{"formula": "Y2Al2Se", "sg": "#166", "xc": "HSE12", "density of states within about 0.2 eV of the Fermi level [states/eV per atom]": 0.263}
{"formula": "K3Sb (tripotassium antimonide)", "sg": "#194", "xc": "GGA-PBEsol", "bulk modulus [GPa]": 13}
{"formula": "InGa3P2Sb2", "sg": "#156", "xc": "HSE", "remark": "without LO-TO splitting", "top optical phonon [cm-1]": 355}
{"formula": "Al2CO (aluminium monoxycarbide)", "sg": "#122", "xc": "WC", "energy of formation [eV/atom]": -1.27}
{"formula": "CoAg3C6As6", "sg": "P-31m", "xc": "PET-OMat-S (machine-learned potential)", "energy of formation [eV/atom]": 1.31}
{"formula": "MgTl2SiS4", "sg": "I-42m", "xc": "GGA-PBEsol", "remark": "without LO-TO splitting", "top optical phonon [cm-1]": 499}
{"formula": "WRu2Cu", "sg": "#123", "case": "in the WPt2Cu lattice", "xc": "HSE", "calculated band gap [eV]": 0.00}
{"formula": "CsRbLi2Se2", "sg": "P4mm", "xc": "GGA-PBEsol", "hole mass (harmonic mean over directions) [m_e]": 0.874, "shear modulus (Hill average) [GPa]": 12.78, "Young's modulus (Hill average) [GPa]": 31.90, "elastic constant C11 [GPa]": 43.49, "elastic constant C12 [GPa]": 10.10}
{"formula": "InAl2As2Bi", "sg": "P3m1", "xc": "PBEsol0", "calculated band gap [eV]": 0.82}
{"formula": "V2In3", "sg": "#12", "xc": "TASK", "density of states within about 0.2 eV of the Fermi level [states/eV per atom]": 0.484}
{"formula": "ordered Ga0.4Al0.6N", "sg": "#160", "xc": "GGA-PBEsol", "calculated band gap [eV]": 2.83, "lab value": "Ga0.4Al0.6N (alloy, wurtzite, P63mc): band gap = 4.72 eV (film, 295 K, optical transmission)"}
{"formula": "KGaGe", "sg": "#194", "xc": "r²SCAN+D3(BJ)", "energy of formation [eV/atom]": -0.28}
{"formula": "MgCdHg2Te4", "sg": "#156", "xc": "WC", "remark": "doubtful: it includes the strain energy of another functional's geometry", "energy of formation [eV/atom]": -0.37}
{"formula": "LaTiGaGe2", "sg": "#119", "xc": "HSE", "remark": "doubtful: it includes the strain energy of another functional's geometry", "energy of formation [eV/atom]": -0.64}
{"formula": "monoclinic disilver carbonate", "case": "-1.5% (010) biaxial strain", "xc": "r²SCAN", "energy relative to the unstrained cell [meV/atom]": 1.637, "mean in-plane stress, positive in tension [GPa]": -1.410}
{"formula": "Cs3Ta2NbO9", "sg": "Cmmm", "xc": "GGA-PBEsol", "remark": "without LO-TO splitting", "top optical phonon [cm-1]": 720}